Calculated properties

[PBEsol] V3Fe4Ga (space group Pmmm): Hill shear modulus = 92.06 GPa, Hill-averaged Young's modulus = 245.1 GPa, ν_VRH = 0.331, polycrystalline longitudinal sound velocity = 6.685 km s⁻¹, polycrystalline transverse sound velocity = 3.360 km s⁻¹, ΘD (elastic) = 499.2 K
[LDA] Pb4SSe2Te (space group F222): V/N = 28.4 A^3/atom
[PBE0@PBE] SnGe4Te5 (space group Cm) (remark: doubtful): calculated direct band gap = 0.963 eV
[EV93] CF-type CaAl2O4: hole effective mass (harmonic mean over directions) = 1.429 m_0
[SevenNet-l3i5 (machine-learned potential)] Ni5Cu7 (space group Cmmm, orthorhombic) (remark: without LO-TO splitting): top zone-centre optical mode = 293 cm-1
[r²SCAN] NiAgCu12Ge2 (space group Imm2), -3.6% biaxial strain in the (001) plane, other dimensions held (remark: doubtful): E_strain = 39.67 meV atom⁻¹
[r²SCAN] Mg2PbHg4Se7 (space group R3m, rhombohedral): ΔEf = -0.60 eV/atom
[HSE06] Ba2MnZn2As2O2 (space group I4/mmm, tetragonal), magnetic ordering: ferromagnetic: total magnetic moment per atom = 0.55 μ_B/atom
[PET-OMAD-S+D3(BJ) (machine-learned potential)] C7H9N (space group Fdd2, orthorhombic): ΔEf = -0.09 eV/atom
[SevenNet-0 (machine-learned potential)] Cr4GaTe4Se4 (space group F-43m, cubic) (remark: without LO-TO splitting): top zone-centre optical mode = 261 cm-1
[PET-OMat-S+D3(BJ) (machine-learned potential)] CH7N7O4 (space group Pc), +1.5% biaxial strain in the (001) plane: V/N = 9.3 A^3/atom [expt.: unstrained CH7N7O4 (Pc): volume 9.59 Å³/atom (293 K, diffraction)]
[mBEEF] Ni2BiSbO8 (space group Imm2, orthorhombic): N(E) within ~0.4 eV of EF = 0.107 states/eV per atom, electron spin polarization in an energy window around EF = 96.12 %, largest local magnetic moment (spin contribution) = 1.059 μB
[r²SCAN] GeSiO4 (space group C2): V/N = 15.3 A^3/atom
[MGGAC] Fe6C3N2 (space group R-3m, rhombohedral), under 4 GPa: N(E) within ~0.4 eV of EF = 0.757 states/eV per atom
[r²SCAN] Zr3Ir (space group Pm-3n, cubic): density = 9.801 g cm⁻³, nearest-neighbor distance averaged over all atoms = 2.782 Å, lattice parameter a = 5.405 Å, average distance from the Zr site to its 14 nearest neighbors = 3.140 Å
[r²SCAN] Mo4Ir2PtAg (space group Pmm2, orthorhombic), ε_biax = +2.25% in the (001) plane: calculated bandgap energy = 0.00 eV